Computed values

| compound | space group | system | experiment | functional | remark | bulk modulus K [GPa] |
|---|---|---|---|---|---|---|
| wurtzite CdS | P63mc | - | bulk modulus = 64.3 GPa | PBEsol+D3(BJ) | - | 67 |
| Zr₄TeSe | C2/m, monoclinic | - | - | SevenNet-0 (machine-learned potential) | - | 99 |
| CoAlSi | P4/nmm, tetragonal | - | - | PET-OMat-S (machine-learned potential) | - | 144 |
| BaSrPb₄ | P2/m, monoclinic | 1/1 SL | - | DFT (LDA) | - | 37 |
| La2Y2Mg2AlGa | P4mm | 1 + 1 superlattice | - | PET-OMat-S (machine-learned potential) | - | 42 |
| IrSnSe | P2₁/c, monoclinic | - | - | PET-OMat-S (machine-learned potential) | - | 115 |
| B2 MoW | Pm3̄m, cubic | 1/1 SL | - | PET-OMAD-S (machine-learned potential) | - | 279 |
| V₄AlInC₂ | P3̄m1, trigonal | 2/2 SL | - | PET-MAD-S 1.6 (machine-learned potential) | - | 147 |
| TaNbV₂Cr₂ | Imm2, orthorhombic | 1/1 SL | - | SevenNet-l3i5 (machine-learned potential) | - | 224 |
| BaPt₂Ag₂Au | Cccm, orthorhombic | - | - | DFT (PBEsol) | - | 113 |
| Fe₆SiGe | Pm3̄, cubic | 1/1 SL | - | PET-OMat-S (machine-learned potential) | - | 157 |
| Ca₂Pb₂AsP | P4mm, tetragonal | - | - | DFT (PBEsol) | - | 43 |
| Ta₂VFe | P4/mmm, tetragonal | - | - | PET-OMat-S (machine-learned potential) | - | 194 |
| TaSbRh₆ | P4/mmm, tetragonal | 1/1 SL | - | hybrid DFT (HSE06) | - | 262 |
| Cd₂SeS | P3m1, trigonal | 1/1 SL | - | DFT (r2SCAN) | - | 56 |
| SrSbO2Br | P21/m | - | - | MACE-MPA-0 (machine-learned potential) | - | 35 |
| Sc₄ZrTiO₂ | P6̄m2, hexagonal | 1/1 SL | - | SevenNet-l3i5 (machine-learned potential) | doubtful: it relaxed to a cell whose proportions differ from the given one's by over 8% | 170 |
| HfBiSb | Pma2, orthorhombic | 2/2 SL | - | PET-MAD-S 1.6 (machine-learned potential) | - | 84 |
| Y2MoO2 | I4/mmm | - | - | DFT (r2SCAN) | - | 82 |
| HfSb₂ | P4/nmm, tetragonal | - | - | DFT (PBEsol) | - | 96 |
| LaAuIn₃ | I4mm, tetragonal | - | - | DFT (PBEsol) | - | 74 |
| Ti₈CoIr | P2₁/m, monoclinic | 2/2 SL | - | MACE-MPA-0 (machine-learned potential) | - | 141 |
| LaNi₂Pb | Pmma, orthorhombic | - | - | PET-OMat-S (machine-learned potential) | - | 68 |
| LaAuCuGaSn | P4/nmm | 1 + 1 superlattice | - | PET-OMat-S (machine-learned potential) | - | 78 |
| Ta₃FeNi | Cmme, orthorhombic | 2/2 SL | - | PET-OMat-S (machine-learned potential) | - | 185 |
| CuNiO₂ | Pmmm, orthorhombic | 3/3 SL | - | DFT (r2SCAN) | - | 188 |
| CdTiAlGa | Pmmm, orthorhombic | 1/1 SL | - | hybrid DFT (HSE06) | - | 104 |
| MnPtNi₆ | P4/mmm, tetragonal | 1/1 SL | - | DFT (PBEsol) | - | 213 |
| zinc-blende SiGe | - | - | - | vdW-DF-C09 | - | 77 |
| Ga₂B₂P₃Sb | P3m1, trigonal | - | - | MACE-MPA-0 (machine-learned potential) | - | 33 |
| AgGaS₂ | P4̄m2, tetragonal | - | AgGaS2 (I-42d): bulk modulus = 72.2 GPa (average of published measurements) | DFT (r2SCAN) | - | 69 |
| IrSiP | Pmn2₁, orthorhombic | - | - | PET-OMAD-S (machine-learned potential) | - | 192 |